First-principles data

We ran GGA-PBEsol on Al2Si2O7 (space group C2/c) and found that its a-axis lattice constant is 6.929 Å, its unit cell dimension b is 7.682 Å, its lattice parameter c is 9.426 Å, its ρ_calc is 3.160 g/cm^3, its ⟨dNN⟩ is 1.651 Å and its cell angle beta (conventional cell) is 111.5 deg. Measurements on Al2Si2O7 (metakaolinite) find a density of 2.6 g/cm³ (298 K).

When GeSi2N4 (space group P21/m) (biaxially strained by +0.8% in the (001) plane) is calculated with GFN1-xTB (tight binding), the harmonic average of the effective mass of holes over crystal directions is 2.039 mₑ, the strain energy is 1.363 meV per atom and the average in-plane normal stress (+ tensile, − compressive) is 2.369 GPa.

We ran GGA-PBE on MoFe2 (space group P63/mmc) (ε_[11-20] = +1%, uniaxial) (remark: doubtful) and found that its density of states within about 0.4 eV of the Fermi energy is 1.169 states/eV per atom, its spin polarisation near the Fermi level is 10.65 %, its highest spin moment of any atom is 1.396 Bohr magnetons, its strain energy is 1.344 meV per atom and its longitudinal stress in uniaxial tension (+) or compression (−) is 3.592 GPa.

We ran EAM (force field) on Cu3NiCo2 (space group P-3m1) and found that its average volume per atom is 11.4 Å^3/atom.

We ran PW91 on rock-salt PbSe (space group Fm-3m) (-0.8% biaxial strain in the (001) plane) and found that its lowest q = 0 optical phonon frequency ν_opt (minus sign if imaginary) is 38.40 cm-1.

We ran DFT-LDA on CoMo2 (space group Fm-3m) and found that its a-axis lattice constant is 5.633 Å, its ρ_calc is 9.320 g/cm^3 and its ⟨dNN⟩ is 2.439 Å.

We ran GGA-PBEsol on EuH2 (space group P42/mnm) and found that its average volume per atom is 16.1 Å^3/atom. In the lab, EuH2 (Pnma) shows a volume of 14.20 Å³/atom (diffraction).

We ran GGA-PBEsol on PbLi4O4 (space group Cmcm) and found that its harmonic average of the effective mass of holes over crystal directions is 1.705 mₑ.

When GaIn2Cu3Se6 (space group P-4m2) (biaxially strained by -1% in the (001) plane) is calculated with GGA-PBE, the calculated electronic band gap is 0.00 eV.

We ran revPBE+D3(BJ) on ordered CdSe0.25S0.75 (space group P-43m) and found that its electron band mass is 0.12 mₑ.

We ran PBE+U on WGd3O6Br3 (space group P63/m) and found that its a-axis lattice constant is 9.545 Å and its lattice parameter c is 5.482 Å.

When CrCuTe2 (space group P-3m1) is calculated with rSCAN, the density of states within about 0.2 eV of the Fermi energy is 0.282 states/eV per atom, the Fermi velocity averaged over the Fermi surface is 4.567 10⁵ m/s, the spin polarisation near the Fermi level is 68.23 % and the highest spin moment of any atom is 3.392 Bohr magnetons.

When Li3Sb (space group P4/mmm) is calculated with DFT-LDA, the lowest q = 0 optical phonon frequency ν_opt (minus sign if imaginary) is 220.0 cm-1.

When Al2YLaO6 (space group R32) (ε_[0001] = +2.4%, uniaxial) is calculated with HSE, the calculated Eg (direct) is 6.332 eV.

We ran PET-MAD-S 1.6+D3(BJ) (machine-learned potential) on ordered CdSe0.5Te0.5 (space group R3m) (biaxially strained by +2% in the (0001) plane) (remark: without LO-TO splitting) and found that its highest-frequency Γ mode without LO–TO splitting is 171 cm-1.

When wurtzite Si0.5Ge0.5 (ε_[0001] = -3.6%, uniaxial) is calculated with HSE03, the calculated Eg (direct) is 0.461 eV.